Computed values

rhombohedral BaPbOS [R3m]
functional: PBE
volume: 25.1 A^3/atom

orthorhombic AuTe2I [Pmma]
functional: r2SCAN
volume: 31.9 A^3/atom
measured: volume = 30.24 Å³/atom (diffraction)

hexagonal HfZr3 [P-6m2]
functional: RPBE
volume: 23.7 A^3/atom

tetragonal V4Zn5 [I4/mmm], (001) in-plane biaxial strain of +1.6%
functional: PBEsol
volume: 13.6 A^3/atom
measured: unstrained V4Zn5 (I4/mmm): volume = 14.22 Å³/atom (diffraction)

orthorhombic IrNi2Au [Pmmm], 1.5 GPa
functional: SevenNet-0 (machine-learned potential)
volume: 13.3 A^3/atom

orthorhombic TaTiO4 [Cmmm]
functional: revPBE
volume: 11.6 A^3/atom

FeVO4 [Cmcm]
functional: PBEsol
volume: 11.7 A^3/atom
measured: volume = 11.86 Å³/atom (diffraction)

AuGaSe2 [P3m1], at 2 GPa
functional: PET-OMat-S (machine-learned potential)
volume: 25.5 A^3/atom

rhombohedral TiSi3O8 [R-3m], R-3m ordering, 50% unlike pairs
functional: PBEsol
volume: 18.8 A^3/atom

orthorhombic MnCoPd2 [Pmmm]
functional: PBE
volume: 14.1 A^3/atom

orthorhombic SnGeO4 [Cmmm]
functional: PET-OMat-S (machine-learned potential)
volume: 11.2 A^3/atom

trigonal PbGe2Se3 [P-3m1]
functional: PBEsol
volume: 23.6 A^3/atom

Mg2CuO3 [Immm], -1.6% uniaxial strain along [010]
functional: MACE-MPA-0 (machine-learned potential)
volume: 9.6 A^3/atom

orthorhombic AgGaSeTe [I212121]
functional: SevenNet-l3i5+D3(BJ) (machine-learned potential)
volume: 27.4 A^3/atom

hexagonal HfB2
functional: PBE
volume: 9.9 A^3/atom
measured: volume = 9.90 Å³/atom (diffraction)

rhombohedral SrAl2SnO6 [R32]
functional: SevenNet-0 (machine-learned potential)
volume: 10.7 A^3/atom

hexagonal Co5Ni2SiGe3 [P-6m2], 6 GPa
functional: PET-OMat-S (machine-learned potential)
volume: 11.7 A^3/atom

orthorhombic In4PNSb2 [Pmm2]
functional: PET-OMat-S (machine-learned potential)
volume: 27.8 A^3/atom

trigonal Al4TeSeS2 [P3m1], 3 GPa
functional: r2SCAN+D3(BJ)
volume: 22.9 A^3/atom

monoclinic TiSiO4 [C2/m], under uniaxial strain of -1.5% in the [010] direction
functional: PET-MAD-S 1.6+D3(BJ) (machine-learned potential)
volume: 9.7 A^3/atom

tetragonal FeAu2Ni [P4/mmm]
functional: PBEsol
remark: not the ground state
volume: 14.1 A^3/atom

rhombohedral SrGa2HfO6 [R32]
functional: SevenNet-0 (machine-learned potential)
volume: 11.5 A^3/atom

Na2BeSiO4 [Pc]
functional: MACE-MPA-0 (machine-learned potential)
volume: 11.1 A^3/atom
measured: Na2BeSiO4 (Pca21): volume = 10.51 Å³/atom (diffraction)

hexagonal BeLa2Sb2Te [P-6m2], 3 GPa
functional: rev-vdW-DF2
volume: 35.4 A^3/atom

IrCoNiSi6 [P3m1]
functional: MACE-MPA-0 (machine-learned potential)
volume: 14.0 A^3/atom

hexagonal BP [P63/mmc]
functional: GFN1-xTB (tight binding)
volume: 15.7 A^3/atom
measured: BP (F-43m): volume = 11.77 Å³/atom (diffraction)

Ge2In2Te5 [P-3m1]
functional: rVV10
volume: 30.8 A^3/atom

Ni2SiO4 [Fd-3m], no spin
functional: WC
volume: 9.2 A^3/atom
measured: Ni2SiO4 (Fd-3m): volume = 9.30 Å³/atom (293 K, diffraction)

monoclinic Hf2Ti3N5 [C2/m]
functional: PBEsol
volume: 10.2 A^3/atom

Hf2WMo3N6 [P3m1]
functional: PBEsol
volume: 10.4 A^3/atom

tetragonal Sr2HfSnO6 [P4/mbm]
functional: SevenNet-l3i5+D3(BJ) (machine-learned potential)
volume: 13.6 A^3/atom

hexagonal TiPBr [P-6m2], (0001) in-plane biaxial strain of +0.75%
functional: rVV10
volume: 23.8 A^3/atom